DFT-PBE gives cubic copper chromite (ε_biax = +1.5% in the (111) plane) a mean atomic volume of 11 Å³ per atom. In the lab, unstrained CuCr2O4 (I41/amd) shows a volume of 10.10 Å³/atom (293 K, diffraction).